First-principles data

Within PBEsol, rhombohedral Zr₂WTi₃ in R3̄m, #166 is found to have a ρλ figure of merit for basal-plane transport of 11.46 10⁻¹⁶ Ω m², a bulk resistivity × MFP, c direction of 10.34 10⁻¹⁶ Ω m², a ν_H of 0.387, an isotropic aggregate V_P of 4.696 km/s, a polycrystalline shear wave velocity of 2.017 km/s and a θ_D from elastic constants of 257.5 K.

monoclinic Tl₂ZrCl₄IBr in Cm, #8 (+3% equibiaxial strain in (001)) was studied in PBEsol, where its mean high-frequency relative permittivity equals 4.412 and its isotropically averaged refractive index n(λ → ∞) equals 2.100.

Experimentally, unstrained CaMg2Bi2 (P-3m1) has a volume of 29.57 Å³/atom (173 K, diffraction). trigonal CaMg₂Bi₂ in P3̄m1, #164 (+0.75% equibiaxial strain in (0001)) was studied in PET-OMAD-S (machine-learned potential), where its cell volume per atom equals 29.8 Å³ per atom.

Within LDA, hexagonal BaNi in P6₃/mmc, #194 (remark: doubtful: it includes the strain energy of another functional's geometry) is found to have an enthalpy of formation of 0.05 eV atom⁻¹.

hexagonal RhB in P6₃/mmc, #194 was studied in HISS (remark: without LO-TO splitting), where its top zone-centre optical mode equals 589 cm^-1.

orthorhombic AuC₂N₃ in Cmcm, #63 (-2.4% equibiaxial strain in (001)) was studied in rVV10, where its cell volume per atom equals 13.6 Å³ per atom.

Within r2SCAN, tetragonal NbRuCo₂ in P4/mmm, #123 (with the lattice vectors of VRuCo₂) is found to have a density of states N(E) averaged over approximately E_F ± 0.2 eV of 0.807 states/eV per atom, a ⟨v_F⟩ of 3.930 10⁵ m/s and a largest local spin magnetic moment μ_spin of 0.000 μ_B.

Within LDA, D022 VNi₃ (+1.5% equibiaxial strain in (001)) is found to have a density of states N(E) averaged over approximately E_F ± 0.2 eV of 0.679 states/eV per atom and a ⟨v_F⟩ of 2.667 10⁵ m/s.

Within AM05, Cs2AuBi in Cmcm is found to have an enthalpy of formation of -0.39 eV atom⁻¹.

tetragonal ordered BaSe₀.₈Te₀.₂ in I4/m, #87 (with the lattice vectors of Sr₅Se₄Te) was studied in HSE06, where its calculated energy gap equals 2.22 eV.

Within HSE06, Mo5Pt in Cmmm is found to have a cell volume per atom of 15.4 Å³ per atom.

Within PBEsol, tetragonal La₄Fe₂Zn₂BC in I4/mmm, #139 is found to have an enthalpy of formation of -0.07 eV atom⁻¹.

orthorhombic BaSrPdAg in Amm2, #38 was studied in SevenNet-l3i5 (machine-learned potential), where its B_0 equals 31 GPa.

rhombohedral La₂Sc₂AlN₅ in R3m, #160 was studied in PBEsol, where its density of states N(E) averaged over approximately E_F ± 0.2 eV equals 0.113 states/eV per atom.

Within SG4, orthorhombic TiAuZnSn in Pmmm, #47 (remark: without LO-TO splitting) is found to have a top zone-centre optical mode of 258 cm^-1.

monoclinic ordered WSe₁.₅Te₀.₅ in Cm, #8 was studied in HSE06+D3(BJ), where its cell volume per atom equals 20.1 Å³ per atom.